## Al2S3 (space group I4_1md, No. 109), on the lattice of Al2Se3
r²SCAN results
calculated bandgap: 3.6 eV
measured: unstrained Al2S3 (α, P61): band gap = 4.1 eV (300 K)

## CoCu2Sc (space group P4/mmm, No. 123)
SevenNet-l3i5 (machine-learned potential) results
stiffness matrix element C44: 61.82 GPa
Poisson's ratio (Hill): 0.368

## RuVTa6 (space group I4/mmm, No. 139)
PET-MAD-S 1.6 (machine-learned potential) results
frequency of the lowest Γ-point optical mode (negative values denote imaginary frequencies): 104.0 cm-1

## Fe2Pt3Co7 (space group C2/m)
SOGGA results
net magnetization: 1.6 μB/atom

## PdV5 (space group C2/m, No. 12)
r2SCAN+rVV10 results
formation energy per atom: -0.1 eV/atom

## DyFe3B2 (space group P6/mmm)
r²SCAN results
remark: doubtful: a reported test of magnetic order or of stability may not show what is said of it
net magnetization: 1.7 μB/atom

## PdSn3P4 (space group Amm2)
GGA-PBEsol results
calculated bandgap: 0.0 eV

## ZnTe (space group P6422), -2% biaxial strain in the (10-10) plane
HSE results
volume: 25 Å^3/atom
measured: unstrained ZnTe (F-43m): volume = 28.22 Å³/atom (diffraction)